With r2SCAN+D3(BJ), we obtain for SbB2NAs2 (Imm2) (at 1 GPa) a lattice parameter a of 2.833 Å, a lattice parameter b of 3.305 Å, a lattice constant c of 19.10 Å, a theoretical density of 5.707 g/cm3, a mean distance to the closest neighbouring atom of 1.944 Å and a shortest bond length from B to its first coordination sphere of 1.615 Å.
Calculations on Y3RuSn3Ge2 (P-62m) (-1.5% uniaxial strain along [1-100]) with PBEsol yield a volume per atom of 21.8 Å³/atom.
Calculations on rock-salt HgTe (Fm-3m) (at 2 GPa) with WC yield a theoretical band-gap energy of 0.00 eV. Experimentally, HgTe (F-43m) at ambient pressure has a band gap of 0.0 eV (300 K).
Calculations on AlCd₂NS₂ (Cmc2₁) with PBEsol (remark: doubtful) yield a hole effective mass (harmonic mean over directions) of 0.728 m_0.
Calculations on TlGeBiI₆ (P312) (in the unit cell of CsGeBiI₆) with B1WC yield a theoretical band-gap energy of 2.87 eV.
Calculations on InTaF₃ (Pm3̄m) with PBEsol (remark: doubtful: a missing or small moment may come from starting with too little spin, or none) yield a mean density of states in a window of roughly ±0.4 eV centred on EF of 1.023 states/eV per atom.
Calculations on C₁₄H₈Hg₂I₄S₆ (P1̄) with HSE06+D3 (remark: doubtful: the cell may not be fully relaxed) yield a lattice parameter b of 8.341 Å and a lattice constant c of 10.57 Å. Measurements on it find a = 7.863, b = 8.193, c = 10.465 Å (single crystal, 100 K, single-crystal X-ray diffraction, on the paper's own axes).
With AM05, we obtain for Sr₁₀N₄SeS₃ (P1) ((010) plane strained biaxially by -3%, remaining dimensions unchanged) a theoretical band-gap energy of 0.88 eV.
With OFR2, we obtain for AlCu₃Pt₄ (I4/mmm) ((001) plane strained biaxially by +2%, remaining dimensions unchanged) a mean density of states in a window of roughly ±0.2 eV centred on EF of 0.394 states/eV per atom.
Calculations on MgSn₃O₄ (Amm2) with LDA yield an electron effective mass of 0.30 m_0.
With HSE06, we obtain for KInC2O6 (R-3) (remark: doubtful) a hole effective mass (harmonic mean over directions) of 3.455 m_0.
With HSE06, we obtain for Au₅PtCoFe (Pmm2) a formation energy from the elements of -0.06 eV/atom.
With r2SCAN, we obtain for Y4Co2Sn5 (C2/m) (-0.5% biaxial strain in the (010) plane) a mean density of states in a window of roughly ±0.4 eV centred on EF of 0.592 states/eV per atom, an energy relative to the unstrained structure of 0.531 meV/atom and an average in-plane stress (σxx + σyy)/2 (tensile > 0) of -0.766 GPa.
With LDA, we obtain for AuCoBa₂N (P4/mmm) a mean density of states in a window of roughly ±0.2 eV centred on EF of 0.481 states/eV per atom.
With PBEsol, we obtain for Ir₂V₃ (P4/mmm) a volume per atom of 13.4 Å³/atom.
Calculations on Pt₅FeV₂ (P4̄m2) with PBEsol (remark: doubtful) yield a formation energy from the elements of -0.44 eV/atom.